Simulation summary

Crystal	Symmetry	System	Theory	Result	experiment
W2Ti4N7	P-3m1	NM calculation	DFT-r2SCAN	energy of formation -1.24 eV/atom	-
Ag3RuCl6	R3	-	r²SCAN+rVV10	net moment 0.00 μB/atom	-
GaLaBa2S5	Pnma	-	DFT-r2SCAN	net moment 0.00 μB/atom	-
Ni4Ta3Sr3	Pbcm	-	DFT-r2SCAN	energy of formation -0.12 eV/atom	-
Al2Mn3Si	C2/m	-	DFT-r2SCAN	energy of formation -0.31 eV/atom	-
Ti2FeCoSi	Cm	-	DFT-r2SCAN	volume 13.0 Å³/atom	-
TiSO4	Fmm2	-	r²SCAN+U+rVV10	energy of formation -2.16 eV/atom	-
MoVScO7	P21/c	-	r²SCAN+rVV10	volume 15.2 Å³/atom	-
FeAgAl2	P4/nmm	-	DFT-r2SCAN	net moment 0.00 μB/atom	-
SnInTe	R-3m	-	optB86b-vdW	net moment 0.00 μB/atom	-
Ni4CoLa	Cmmm	-	DFT-r2SCAN	energy of formation -0.17 eV/atom	Ni4CoLa (CaCu5 type, P6/mmm): formation enthalpy = -147.3 kJ/mol, or -0.2544 eV/atom (298 K)
GaBa2K2Ge2	Pmmn	-	DFT-r2SCAN	energy of formation -0.46 eV/atom	-
Re10W2C7	P-6m2	(0001) facet	DFT-r2SCAN	work function 5.89 eV	-
MnCa2O3	R3m	-	DFT-r2SCAN	density 3.69 g/cm³; cohesive energy 5.36 eV/atom	-
Ru2MgTe5	P21/c	-	r²SCAN+rVV10	calculated band gap 0.67 eV	-
La2SbO5	Pnma	-	r²SCAN+rVV10	energy of formation -3.03 eV/atom	-
InRuCaGe2	P21/m	NM calculation	DFT-r2SCAN	volume 20.8 Å³/atom	-
ZrTi3CrMn3Fe4	R3m	-	DFT-r2SCAN	shear modulus 81 GPa; Young's modulus 196 GPa	-
Ga2O3 (gallium oxide)	Ia-3	-	r²SCAN+U	volume 9.9 Å³/atom	Ga2O3 (C2/m): volume = 10.44 Å³/atom (273 K, diffraction)
Al3Ni2Mn	P-3m1	-	DFT-r2SCAN	bulk modulus 142 GPa	-
FeTi(BO3)2	R-3	-	r²SCAN+U	largest atomic moment 3.51 μB; magnetisation 0.00 T; lead of parallel spins over the best other order -1 meV per magnetic atom	-
MnMo2B4	Immm	(001) facet	DFT-r2SCAN	work function 4.94 eV	-
ZrCr2ZnSe6	Cm	-	r²SCAN+rVV10	largest atomic moment 2.88 μB; magnetisation 0.00 T; lead of parallel spins over the best other order -2 meV per magnetic atom	-
chalcopyrite In0.5Al0.5As	-	-	r²SCAN+rVV10	density 4.81 g/cm³; cohesive energy 3.61 eV/atom	-